Compound	Space group	Functional	Remark	Total magnetization per formula unit [Bohr magnetons]	Site magnetic moment (max.) [Bohr magnetons]	experiment
scandium(I) chloride	R-3m	rev-vdW-DF2	open d shells are described poorly without a U; only collinear orders in a small cell were searched	0.73	0.68	-
zirconium(III) bromide	P63/mcm	r2SCAN+rVV10//rev-vdW-DF2	has imaginary modes; open d shells are described poorly without a U; only collinear orders in a small cell were searched	0.17	0.13	-
molybdenum trichloride oxide	P21/c	r2SCAN+rVV10//rev-vdW-DF2	has imaginary modes; open d shells are described poorly without a U; only collinear orders in a small cell were searched	0.00	0.84	-
titanium(III) bromide	R-3	optB88-vdW//rev-vdW-DF2	has imaginary modes; open d shells are described poorly without a U; only collinear orders in a small cell were searched	1	0.91	-
titanium(II) bromide	P-3m1	optB88-vdW//rev-vdW-DF2	has imaginary modes; open d shells are described poorly without a U; only collinear orders in a small cell were searched	0.21	0.19	-
O8Ta3	Pmma	r2SCAN+rVV10//rev-vdW-DF2	open d shells are described poorly without a U; only collinear orders in a small cell were searched	1	0.22	-
F5Nb2	Im-3m	r2SCAN+rVV10//rev-vdW-DF2	has imaginary modes; open d shells are described poorly without a U; only collinear orders in a small cell were searched	0.33	0.12	-
high-temperature V3O5	C2/c	r2SCAN+rVV10//rev-vdW-DF2	open d shells are described poorly without a U; only collinear orders in a small cell were searched	5	1.69	V3O5 (P2/c): ordered moment 1.05 μB (for V, 1.5 K, neutron powder diffraction)